PET-MAD-S 1.6 (machine-learned potential) gives rhombohedral ordered Sn₀.₃₇₅Ge₀.₀₆₂₅Si₀.₅₆₂₅ (R3m) (-0.5% uniaxial strain along [11-20]) a volume per atom of 25.5 Å3/atom.

DFT-PBEsol predicts that cubic Fe₂CuS₄ (Fd-3m) (at 1.5 GPa) (remark: doubtful: two programs disagree under PBEsol) has a largest single-site spin moment (m_max) of 0.985 μB.

rVV10 predicts that trigonal Sc₂Ge₂Se₂S₃ (P3m1) (-1% biaxial strain in the (0001) plane) has an a-axis lattice constant of 3.836 angstrom, a unit-cell edge length c of 15.73 angstrom, a mass density of 4.053 g/cc, a mean nearest-neighbour (NN) spacing of 2.669 angstrom, a minimum distance from Ge to its nearest neighbors of 2.730 angstrom and a largest Ge–ligand distance in the first coordination shell of 2.825 angstrom.

B3LYP gives rhombohedral ordered Cd₀.₅Zn₀.₅O (R3m) (+3% uniaxial strain along [0001], other dimensions held) a theoretical bandgap energy of 1.62 eV.

DFT (LDA) predicts that orthorhombic Ta₃HfSi₄ (Pmm2) has a mass density of 10.97 g/cc, a mean nearest-neighbour (NN) spacing of 2.644 angstrom, an a-axis lattice constant of 3.277 angstrom, a lattice constant b of 7.989 angstrom, a unit-cell edge length c of 4.821 angstrom and a Hf-site bond length averaged over the 10 nearest neighbours of 2.786 angstrom.

DFT (r2SCAN) predicts that rhombohedral MoTiCSi (R3m) has a volume per atom of 13.1 Å3/atom.

DFT (LDA) predicts that tetragonal zinc oxide (P4/mmm) (+2.4% biaxial strain in the (001) plane) (remark: doubtful) has an avg. in-plane stress (+ = tension) of 12.73 GPa.

MS2 predicts that rock-salt sodium bromide has an electron effective mass m* of 0.34 m_0.

PBE+D3(BJ) predicts that tetragonal SnMgO₂ (P4mm) (at 6 GPa) has a volume strain εV of -12.86 %.

DFT-PBE predicts that Si (Ia-3) (at 1.5 GPa) has an a-axis lattice constant of 6.618 angstrom, a mass density of 2.574 g/cc, a mean nearest-neighbour (NN) spacing of 2.342 angstrom, a minimum distance from Si to its nearest neighbors of 2.342 angstrom, a largest Si–ligand distance in the first coordination shell of 2.379 angstrom and a volume strain εV of -1.977 %. Measurements on Si (Si-III (gamma), cubic, Ia-3) find a density of 2.559 g/cm³ (metastable, after pressure release). Measurements on Si (dense form, cubic, Ia-3) at ambient pressure find a = 6.64 Å.

MACE-MPA-0 (machine-learned potential) predicts that LiNbO3-type magnesium titanate (R3c) has a C44 of 63.32 GPa, a Voigt-Reuss-Hill Poisson ratio ν_VRH of 0.290, an isotropic aggregate VP of 8.245 km/s, a polycrystalline transverse sound velocity of 4.483 km/s and a Debye temperature derived from elastic moduli of 677.9 K. Experiment gives MgTiO3 (R-3) a Debye temperature of 687 K (from elastic constants, from the density and sound velocities measured by Liebermann). Experiment gives MgTiO3 (ilmenite structure, R-3) a longitudinal speed of sound of 8.38 km/s (polycrystal) and a transverse speed of sound of 4.49 km/s (polycrystal).

HSEsol gives a sheet of InSbSe3 (on the lattice of BiSbSe3) (remark: doubtful) an E_vac − E_CBM of 5.29 eV.